Calculated properties

Calculations on a two-dimensional (2D) nanosheet of ordered MoTe$_{1.5}$Se$_{0.5}$ with LDA (remark: doubtful) yield an electron affinity (EA) of 3.92 eV.
In experiments on GaP (F-43m), the volume is 20.24 Å³/atom (diffraction). Calculations on rock-salt GaP with r²SCAN yield a volume per atom of 16.7 Å³ per atom.
With r²SCAN, we obtain for a neutral gold-on-hafnium antisite in ordered Hf$_{0.5}$Zr$_{0.5}$Au (space group P4mm, no. 99) (32-atom host supercell) a density of states within about 0.4 eV of the Fermi energy of 0.554 states/eV per atom.
With r2SCAN+SOC, we obtain for Mo substituting for Bi in Pt2Bi3Te (space group P-3) (1 in 18) a density of states within about 0.4 eV of the Fermi energy of 0.450 states/eV per atom.
Calculations on a neutral iridium vacancy in CaIr$_2$In$_7$ (space group I4/mmm, no. 139) (vs. pure elements, 30 atoms/cell) with r2SCAN+rVV10 yield a formation energy E$_f$ of 0.76 eV.
With HSE, we obtain for zirconium substituting for tungsten in VWCr$_2$ (space group P4/mmm, no. 123) (substitution level 1/8) (remark: doubtful: the average over energy may be far from the value at the Fermi level itself, and can even change the other way) a density of states within about 0.4 eV of the Fermi energy of 0.549 states/eV per atom.
Calculations on AgCuIn$_2$Se$_2$Te$_2$ (space group C2, no. 5) with GGA-PBEsol yield a volume per atom of 28.4 Å³ per atom.
Calculations on tin substituting for indium in ordered In$_{0.4}$Al$_{0.6}$P (space group C2, no. 5) (substitution level 1/6) with MS0 yield a theoretical largest gap near E$_F$ of 2.014 eV and a theoretical E$_{LUMO}$ − E$_{HOMO}$ of 0.000 eV.
Calculations on a two-dimensional (2D) nanosheet of GeSbTe$_3$ (space group P2$_1$/m, no. 11) (2 layers thick) with r2SCAN+rVV10 (remark: doubtful) yield a density of states within about 0.2 eV of the Fermi energy of 0.511 states/eV per atom.
Calculations on a neutral Sn vacancy (next to 8 In and 4 Sn) in In4Sn5 (space group I4/mmm) (27-atom cell) with HSE yield a density of states within about 0.4 eV of the Fermi energy of 0.432 states/eV per atom.
Calculations on the Ca$_4$RhAu$_3$(10-10) surface (space group R-3m, no. 166) (5.7 Å thick film) with r²SCAN yield a theoretical E$_g$ of 0.00 eV.
With HSE03, we obtain for the (100) surface of RuWO5 (space group Pmma) (9.6 Å film) (remark: doubtful: it includes the strain energy of another functional's geometry) a surface formation energy of 0.94 J/m².